Q: What does PBE0@PBE give for GaAl3O6 (R3)?
A: The theoretical minimum direct band gap is 7.098 eV.
Experiment gives GaAl3O6 (alloy, R-3c) a band gap of 7.88 eV (film, XPS energy-loss onset).

Task: estimate the r²SCAN+rVV10 result for Sn₂SSe (Amm2) (constrained to the Pb₂SSe lattice).
Answer: theoretical minimum direct band gap 1.012 eV

Task: estimate the rev-vdW-DF2 result for ZrSe₂ (zirconium(IV) selenide) (P-3m1).
Answer: theoretical minimum direct band gap 1.033 eV
Experiment gives ZrSe2 (P-3m1) a smallest direct gap of 1.61 eV.

Task: estimate the DFT-LDA result for LiOH (P21/m).
Answer: theoretical minimum direct band gap 4.552 eV

Task: estimate the DFT (PBE) result for Zr₃Si₃N₈ (P-6) ((0001) in-plane biaxial strain of +1.6%, no out-of-plane cell relaxation).
Answer: theoretical minimum direct band gap 2.100 eV

Task: estimate the PBEsol0 result for rhombohedral barium titanium oxide (R3m) (+1.5% equibiaxial strain in (0001)).
Answer: theoretical minimum direct band gap 5.011 eV
In the lab, unstrained BaTiO3 (tetragonal, P4mm) shows a smallest direct gap of 3.05 eV (single crystal, 298 K, from k^2 extrapolation, optical absorption edge).

Q: What does HSE06@PBE give for bixbyite yttrium(III) oxide (-3% equibiaxial strain in (001))?
A: The theoretical minimum direct band gap is 5.846 eV.
Experiment gives unstrained Y2O3 (bixbyite, Ia-3) a band gap of 5.5 eV.

Q: What does DFT (PBE) give for ZrO₂ (zirconium oxide) (P4₂/nmc) (+1.6% [100] uniaxial strain, lateral dimensions fixed)?
A: The theoretical minimum direct band gap is 4.029 eV.
When ZrO2 (tetragonal, P42/nmc) is measured, the smallest direct gap is 5.87 eV (film, nanostructure, 5 nm layers in Al2O3 nanolaminate, Al2O3 absorption subtracted, optical transmission and reflection).

Task: estimate the mBJ result for YInO₃ (P3m1).
Answer: theoretical minimum direct band gap 3.734 eV

Task: estimate the HSE06 hybrid DFT result for Pb₂SSe (Pmmm).
Answer: theoretical minimum direct band gap 0.875 eV
Experimentally, PbS0.5Se0.5 (alloy, Fm-3m) has a band gap of 0.33 eV (300 K).

Task: estimate the DFT-LDA result for GeSi₂O₆ (C222).
Answer: theoretical minimum direct band gap 4.646 eV

Task: estimate the PW91 result for In₂PAs (P3m1) ([0001] axis strained uniaxially by -0.5%) (remark: doubtful: the gap is so narrow that the bands may be crossed or inverted).
Answer: theoretical minimum direct band gap 0.133 eV

Q: What does PBE0@PBE give for Cd4P6ICl (C2) (-1.6% biaxial strain in the (010) plane)?
A: The theoretical minimum direct band gap is 2.923 eV.

Task: estimate the r²SCAN+D3(BJ) result for β-quartz germanium oxide (at 4 GPa).
Answer: theoretical minimum direct band gap 4.155 eV
Measurements on GeO2 (rutile, P42/mnm) at ambient pressure find an optical gap of 5.35 eV (direct-allowed transition).

Q: What does HSE06+D4 give for AuLiCl₂ (R-3m) (constrained to the LiAgCl₂ lattice)?
A: The theoretical minimum direct band gap is 2.952 eV.

Q: What does GW (G₀W₀@PBE) give for AlBN₂ (R3m) (-2% equibiaxial strain in (0001))?
A: The theoretical minimum direct band gap is 5.407 eV.